Ni$_{4}$CrAg$_{5}$O$_{10}$ in P$\bar{1}$ was studied in DFT (r2SCAN), where its total magnetic moment per atom equals 0.45 μ_B/atom.

MnVN in I4$_{1}$md ([100] axis strained uniaxially by +3%) was studied in DFT (PBE) (remark: doubtful), where its total magnetic moment per atom equals 0.35 μ_B/atom.

Within DFT (PBE), L12 PtFe$_{3}$ in Pm$\bar{3}$m is found to have a total magnetic moment per atom of 2.14 μ_B/atom. In experiments on PtFe3 (Pm-3m), the saturation moment per atom is 2.15 μB.

V$_{3}$Se$_{4}$ in C2/m (FM spin arrangement) was studied in DFT (PBEsol), where its total magnetic moment per atom equals 0.27 μ_B/atom.

Sn$_{2}$Cu$_{3}$Mn$_{3}$ in P4mm was studied in DFT (PBEsol), where its total magnetic moment per atom equals 0.97 μ_B/atom.

Within DFT (PBEsol), LaMn2Li3 in P6/mmm (+2.4% uniaxial strain along [1-100]) is found to have a total magnetic moment per atom of 0.00 μ_B/atom.

Hg2CrO3 in C2/c was studied in DFT (r2SCAN), where its total magnetic moment per atom equals 0.00 μ_B/atom.

Within DFT-LDA, AgAuNiPd in Cm is found to have a total magnetic moment per atom of 0.10 μ_B/atom.

Fe$_{5}$VO$_{8}$ in C2/m was studied in PBE+U, where its total magnetic moment per atom equals 0.36 μ_B/atom.

A nanosheet of PbTiPBr was studied in hybrid DFT (HSE06), where its total magnetic moment per atom equals 0.26 μ_B/atom.

Within DFT (PBEsol), MnCdSSe in R3m (under biaxial strain of +2% in the (0001) plane, other dimensions fixed) is found to have a total magnetic moment per atom of 0.00 μ_B/atom.

Within rSCAN, MoAl$_{2}$ in Fm$\bar{3}$m (at the lattice parameters of Al$_{2}$Cu) (remark: doubtful) is found to have a total magnetic moment per atom of 0.38 μ_B/atom.